Ga16 La7 O36 Ru1 (space group P1, no. 1) | HSE06 hybrid DFT | calculated E_gap: 2.63 eV
La4 Li1 Ni1 O8 (space group Cmmm, no. 65) | HSE06 hybrid DFT | calculated E_gap: 3.65 eV
silver tetracyanoborate (space group P-43m, no. 215) | HSE06 hybrid DFT | calculated E_gap: 5.99 eV
wurtzite-stannite Cu2CdGeS4 (space group Pmn21) | HSE06+D3 | calculated E_gap: 1.87 eV; vs experiment: band gap 2.04 eV (powder, external quantum efficiency edge)
Tl2Cu2SnS4 (space group Ibam) | HSE06 hybrid DFT | calculated E_gap: 1.04 eV; vs experiment: band gap 1.4 eV (powder)
Sc2GeO5 (space group C2/c) | HSE06 hybrid DFT | calculated E_gap: 6.18 eV
Al6 Co5 Li1 (space group Cmmm, no. 65) | r2SCAN meta-GGA | calculated E_gap: 0.00 eV
magnesium orthogermanate (space group Pnma, no. 62) | HSE06 hybrid DFT | calculated E_gap: 5.47 eV; vs experiment: Mg2GeO4 (spinel, Fd-3m): optical gap 5.1 eV (film, spectroscopic ellipsometry)
Be1 Cu2 Si1 Te4 (space group I-4, no. 82) | HSE06 hybrid DFT | calculated E_gap: 1.36 eV
Cu1 Ga1 S4 Sn1 (space group I-4, no. 82) | r²SCAN+rVV10 | calculated E_gap: 1.31 eV
C1 O2 Sc3 (space group Immm, no. 71) | r²SCAN+rVV10 | calculated E_gap: 0.00 eV
B1 Cs1 Se3 (space group P2_1/c, no. 14) | HSE06 hybrid DFT | calculated E_gap: 2.68 eV
AgCu2SbS4 (space group I-42m) | r2SCAN meta-GGA | calculated E_gap: 0.00 eV
Cu2 O1 Sc6 (space group P2_1/c, no. 14) | r2SCAN meta-GGA | calculated E_gap: 0.00 eV
In2 N4 Sn1 Zn1 (space group Pmn2_1, no. 31) | HSE06 hybrid DFT | calculated E_gap: 0.99 eV
Sn2Nb2O7 (space group C2/m), start: r²SCAN | GW (G0W0@r²SCAN) | calculated E_gap: 3.13 eV; vs experiment: Sn2Nb2O7 (pyrochlore, cubic, Fd-3m): band gap 2.22 eV (powder, UV-vis diffuse reflectance)
Ag1 Pt5 S8 (space group F-43m, no. 216) | r2SCAN meta-GGA | calculated E_gap: 0.00 eV
YAsTe (space group Pnma) | evGW0 | calculated E_gap: 0.61 eV
C4 Ga1 V8 (space group C2/m, no. 12) | DFT-LDA | calculated E_gap: 0.00 eV
Al4 Fe7 Ga1 (space group P-3m1, no. 164) | r2SCAN meta-GGA | calculated E_gap: 0.00 eV
Ga2 S5 (space group C2/m, no. 12) | HSE06 hybrid DFT | calculated E_gap: 2.13 eV
Br1 Cs16 F15 (space group Fm-3m, no. 225) | HSE06 hybrid DFT | calculated E_gap: 7.22 eV
Ag3F8 (space group P21/c) | HSE06 hybrid DFT | calculated E_gap: 2.49 eV
B1 N4 Zr5 (space group C2/m, no. 12) | r2SCAN meta-GGA | calculated E_gap: 0.00 eV
Au1 P1 Si1 (space group R3m, no. 160) | G0W0 with spin-orbit coupling | calculated E_gap: 1.40 eV
cubic spinel zinc gallate | r²SCANh | calculated E_gap: 4.22 eV
Ag1 Al1 In4 Se8 (space group P2, no. 3) | G0W0 with spin-orbit coupling | calculated E_gap: 1.43 eV
Cd8 Ge4 Hf1 P16 Sn3 (space group I-4, no. 82) | r²SCANh | calculated E_gap: 1.79 eV
LiAl5O8 (space group P4332) | r2SCAN meta-GGA | calculated E_gap: 6.43 eV
Cd1 K2 Sb2 Sr1 (space group Pmc2_1, no. 26) | r2SCAN meta-GGA | calculated E_gap: 0.72 eV
Cd3ZnSe4 (space group P-43m) | HSE06 hybrid DFT | calculated E_gap: 1.65 eV
Ba1 Mg1 Si1 (space group Pnma, no. 62) | HSE06 hybrid DFT | calculated E_gap: 0.36 eV